Calculated properties

compound  symmetry  system  theory  remark  result  experiment
NaAlSi  P4/nmm  +2.25% biaxial strain in the (001) plane, other dimensions held  PET-OMat-S (machine-learned potential)  -  lowest zone-center optical phonon frequency (negative if imaginary) 110.5 1/cm  -
VTe₂  -  two-dimensional crystal  GGA-PBE  -  ionization energy 5.1 eV  -
Fe5CdO8  F-43m  at 3 GPa  LAK  -  total magnetic moment per atom 1.0 μB/atom  -
monoclinic Ti₆CN₅  P2/m, no. 10  -  r²SCAN  -  lattice parameter a 5.213 Å; cell parameter along the b axis 3.009 Å; lattice constant c 7.365 Å; crystal density 5.307 g/cm3; average nearest-neighbor distance 2.116 Å; β (conventional cell) 90.03 deg  -
tetragonal NbNiAl₂  I4̄m2, no. 119  ε_[100] = +2%, uniaxial  GGA-PBE  -  atomic volume 15 Å³/atom  -
tetragonal SnPbSi₂Ge₄  I4̄, no. 82  +2% (001) biaxial strain, out-of-plane dimension fixed  LDA  -  elastic strain energy 8.873 meV/atom; direction-averaged in-plane stress σ_ip (positive for tension) 2.748 GPa  -
bcc K  -  -  r2SCAN+SOC  -  electronic DOS in a window of about ±0.2 eV centered on the Fermi energy 0.694 states/eV per atom; ⟨v_F⟩ 9.136 10⁵ m/s  -
cubic K2SiF6  Fm-3m  +3% biaxial strain in the (001) plane  PET-OMat-S (machine-learned potential)  -  atomic volume 16 Å³/atom  unstrained K2SiF6 (Fm-3m): volume = 14.99 Å³/atom (diffraction)
MgZnO2  R-3m  -1.5% uniaxial strain along [0001]  PBE+U+D3(BJ)-ATM  -  lowest zone-center optical phonon frequency (negative if imaginary) 172.0 1/cm; direction-averaged optical dielectric constant 4.011  -
tetragonal MgTiO₃  P4mm, no. 99  -  SCAN  doubtful  conduction-band effective mass 1.02 m₀  -
1T-HfSe₂  P3̄m1, no. 164  -  optB88-vdW  without LO-TO splitting  ω_max(Γ) 212 1/cm  -
galaxite (MnAl₂O₄)  -  -  PBE+U  -  atomic volume 10 Å³/atom  -
trigonal Cd₃S₂Se  P3̄m1, no. 164  -  PBE+D3  -  calculated E_g 0.0 eV  -
K2TeBrF6  Fm-3m  -  GGA-PBEsol  -  atomic volume 23 Å³/atom  -
rhombohedral CaCN₂  R3̄m, no. 166  ε_[112̄0] = -1.2%, uniaxial  GGA-PBE  -  lattice constant c 14.90 Å; crystal density 2.252 g/cm3; average nearest-neighbor distance 1.546 Å; minimum first-shell distance around C 1.237 Å; distance from carbon to the furthest atom in its first coordination sphere 1.237 Å; average lateral strain 0.277 %  unstrained CaCN2 (F5_1 type, R-3m): a = 3.68, c = 14.88 Å; unstrained CaCN2 (R-3m): density = 2.3 g/cm³ (given as specific gravity)
monoclinic In₂GaAl₂P₅  Cm, no. 8  -  PBE+D3(BJ)  -  reciprocal of the direction-averaged inverse hole effective mass 0.253 m₀  -
Li2V4O11  C2/m  -  SevenNet-0+D3(BJ) (machine-learned potential)  -  lowest zone-center optical phonon frequency (negative if imaginary) 32.66 1/cm  -
wurtzite CdSe  P63mc  +3% uniaxial strain along [0001], other dimensions held  GGA-PBE  without LO-TO splitting  ω_max(Γ) 162 1/cm  -
SbFe3O6  R3  -  GGA-PBEsol  -  electronic DOS in a window of about ±0.2 eV centered on the Fermi energy 0.741 states/eV per atom; spin polarization near E_F -20.73 %; maximum local spin moment 3.555 μB  -
In3Al3P2Sb4  P3m1  -  r²SCAN  -  atomic volume 29 Å³/atom  -
monoclinic Eu₂BO₃I  P2₁/c, no. 14  -  PBE+U  -  E_form -2.9 eV atom⁻¹  -
Ti6Co3Al7  Pmm2  at 10 GPa  GGA-PBEsol  -  calculated E_g 0.0 eV  -
orthorhombic LiCaCu₄  Cmmm, no. 65  (100) in-plane biaxial strain of +0.5%  AM05  -  atomic volume 15 Å³/atom  -
Mg4Zn3O7  R3m  at 8 GPa  mBJ  -  conduction-band effective mass 0.48 m₀  -